First-principles data

ZrTiN2 (space group R-3m), (11-20) surface, 7.8 Å film by PET-MAD-S 1.6 (machine-learned potential) => surface energy 2.89 J/m²
CuGa5Se8 (space group P-42m, tetragonal), neutral copper-on-gallium antisite (site 2 of 2), vs. pure elements, 28 atoms/cell by DFT-PBEsol => defect formation energy 1.32 eV
potassium chloroplatinite (space group P4/mmm, tetragonal) by HSE06+D3(BJ)-ATM => calculated widest gap near the Fermi level 3.366 eV, calculated gap between filled and empty levels 3.366 eV
bct Si (space group I4/mmm) by DFT-PBEsol => shear modulus (Hill average) 46.78 GPa, Young's modulus (Hill average) 118.2 GPa, elastic constant C11 140.1 GPa, elastic constant C12 56.67 GPa, elastic constant C13 42.66 GPa, elastic constant C33 184.9 GPa [observed: Si (Fd-3m): shear modulus 65.97 GPa (298 K), Young's modulus 162 GPa]
A-type scandium(III) oxide, nitrogen-for-oxygen substitution (6-fold site), 11.1% N substitution by WC => net spin moment of the cell 1 μB, largest spin moment on one atom 0.589 μB
TaNbCN (space group P3m1, trigonal), zirconium-for-niobium substitution, 11.1% Zr substitution by DFT-PBEsol => density of states within about 0.4 eV of the Fermi level 0.383 states/eV per atom
MgZnW2O8 (space group P2, monoclinic), neutral oxygen-site vacancy (site 3 of 4), cell size N_atoms = 24 by DFT-PBE => largest shift of a host atom 0.194 Å
hafnium(IV) telluride (space group P-3m1, trigonal), free-standing 2D crystal, 1-layer by DFT (LDA) => work function 4.97 eV
Ti2Sn2TeS3Se4, free-standing 2D crystal by DFT-PBE => energy of formation -0.67 eV per atom
Mo2S2SeTe (space group Pm, monoclinic) by PBE+D3(BJ) => hole mass (harmonic mean over directions) 1.038 m_e
HfGeSi4N8 (space group Pm, monoclinic) by PET-OMAD-S (machine-learned potential) => bulk modulus 198 GPa
InGa3Se2S2 (space group P3m1, trigonal), arsenic-for-sulfur substitution (next to 3 In), 1-in-8 replacement by DFT (LDA) (remark: doubtful: it includes the strain energy of another functional's geometry) => substitution energy 2.21 eV
zirconium mononitride (space group P63/mmc, hexagonal), (10-10)-oriented surface, t_film = 8.2 Å by revPBE (remark: doubtful: it includes the strain energy of another functional's geometry) => surface energy 1.52 J/m²
zinc-blende SiGe, (110)-oriented surface, 4.0 Å thick hydrogen-passivated film by DFT-PBE => electron affinity 2.87 eV
MnP-type PdSi (space group Pnma) by DFT (LDA) => volume 14.3 Å³ per atom [observed: volume 14.51 Å³/atom (diffraction)]
In2Ga3AlN6 (space group P3m1), neutral In vacancy (site 1 of 2), 36-atom cell, from the pure elements by PET-OMat-S (machine-learned potential) => defect formation energy 5.46 eV